Calculated properties

Calculations on rhombohedral Al2BiLaO6 (No. 155) with DFT-PBEsol yield a cell volume per atom of 11 Å3/atom.
Calculations on cubic strontium titanate (-3% [111] uniaxial strain) with SevenNet-l3i5 (machine-learned potential) yield a cell volume per atom of 12 Å3/atom. In experiments on unstrained SrTiO3 (Pm-3m), the volume is 11.91 Å³/atom (diffraction).
Calculations on rhombohedral BiFe2InO6 (No. 146) with CHGNet 0.3.0 (machine-learned potential) yield a bulk modulus K of 96 GPa.
With SCAN, we obtain for LuSi2NbO8 (I-4m2) (remark: doubtful) a direction-averaged hole mass m_h (harmonic mean) of 3.003 m0.
Calculations on NaSb (P4/mmm) with DFT-PBEsol yield a density of 4.767 g/cm3, an average nearest-neighbour interatomic distance of 3.249 Å, a cell length a of 3.249 Å, a lattice parameter c of 4.776 Å and an average of the 12 shortest interatomic distances from the Sb site of 3.292 Å. When NaSb (monoclinic, P21/c) is measured, the density is 4.03 g/cm³ (calculated density).
With LAK, we obtain for orthorhombic Ge4Pb2SiSn (No. 38) (+0.75% (010) biaxial strain) (remark: doubtful: the average over energy may be far from the value at the Fermi level itself, and can even change the other way) an average DOS within approximately ±0.2 eV of the Fermi level of 0.059 states/eV per atom.
Calculations on hexagonal ReS2Se2V (No. 187) with DFT (LDA) yield an average DOS within approximately ±0.2 eV of the Fermi level of 0.678 states/eV per atom.
Calculations on monoclinic AlGa7N8 (No. 8) with DFT-PBEsol yield an electron effective mass m* of 0.19 m0.
With DFT-PBE, we obtain for GeSnO2 (Imma) (remark: doubtful) a direction-averaged hole mass m_h (harmonic mean) of 1.277 m0.
Calculations on tetragonal NaNbO6Sc2 (No. 99) with DFT (LDA) yield a computed smallest valence-to-conduction band gap at the same k-point of 2.159 eV.
Calculations on orthorhombic CoNiSi2 (No. 25) with DFT-PBE yield a net spin moment of 0.1 Bohr magnetons per atom.
With DFT (LDA), we obtain for Mn2BiCl (P-6m2) a largest atomic spin magnetic moment of 4.478 Bohr magnetons.
With DFT (LDA), we obtain for InScO3 (R32) (remark: doubtful) a direction-averaged hole mass m_h (harmonic mean) of 1.348 m0.
Calculations on wurtzite cadmium sulfide (No. 186) (+1.6% (0001) biaxial strain, out-of-plane dimension fixed) with hybrid DFT (HSE06) yield a computed smallest valence-to-conduction band gap at the same k-point of 1.850 eV. In experiments on unstrained CdS (P63mc), the band gap is 2.4 eV (295 K).
With DFT-PBEsol, we obtain for a 2D sheet of MoS2Se2W an electron effective mass m* of 0.46 m0.
With HSE06@PBE, we obtain for Ga5AlSb6 (P3m1) a computed E_g of 0.7 eV.